rhombohedral Ru3Cu2Si5 [R-3m]; DFT (PBEsol); formation energy -0.2 eV per atom
orthorhombic EuZn [Pnma]; DFT (PBEsol); longitudinal speed of sound in a polycrystal 2.651 km/s; transverse speed of sound in a polycrystal 1.239 km/s; elastic Debye temperature 140.7 K
tetragonal Cs2FeBrF6 [I4/mmm], -2.4% strain applied along the [110] axis; HSE12; calculated band gap 3.6 eV
tetragonal Zn4SSe2Te [P-4m2]; r2SCAN meta-GGA; volume 23 Å³ per atom
wurtzstannite copper zinc tin sulfide; r2SCAN meta-GGA; formation energy -0.6 eV per atom; vs measured: Cu2ZnSnS4 (I-4): formation enthalpy = -468 kJ/mol (at 298 K, by reaction calorimetry from simple sulphides)
rhombohedral K2FeRuO6 [R3m]; r2SCAN meta-GGA; magnetic moment 0.2 μB per atom
akimotoite (magnesium metasilicate), +3% biaxial strain in (11-20), no Poisson relaxation; HSE06 hybrid DFT; mean distance to the nearest neighbour 1.831 Å; shortest distance from Si to its first shell of neighbours 1.773 Å; longest distance from Si to its first shell of neighbours 1.846 Å
monoclinic TaB2F8 [C2/m]; OFR2 (remark: doubtful: it includes the strain energy of another functional's geometry); formation energy -2.2 eV per atom
rhombohedral TaTiCo3Cu [R3m]; HISS+SOC; density of states within about 0.2 eV of the Fermi level 0.546 states/eV per atom
tetragonal MgHf2Ni9 [P4/mmm]; DFT (PBEsol); density of states within about 0.4 eV of the Fermi level 0.868 states/eV per atom; spin polarisation near the Fermi level -16.60 %; largest spin moment on one atom 0.303 μB
tetragonal Ce2PdIn8 [P4/mmm], under an applied pressure of 2 GPa; DFT (PBEsol); magnetic moment 0.1 μB per atom
orthorhombic CCl2F3I [Cmce], -1.2% strain applied along the [001] axis; rVV10; volume 21 Å³ per atom
ScNb2In3 [Cmmm]; PET-MAD-S 1.6 (machine-learned potential); bulk modulus 92 GPa
tetragonal Al5PtPd2 [I4/mmm]; rev-vdW-DF2; density of states within about 0.2 eV of the Fermi level 0.224 states/eV per atom
monoclinic Co3PdSe4S4 [C2/m]; PET-OMat-S (machine-learned potential) (remark: doubtful: it includes the strain energy of another functional's geometry); formation energy -0.3 eV per atom
orthorhombic Br3F [Cmc21]; r2SCAN+D3(BJ); formation energy -0.5 eV per atom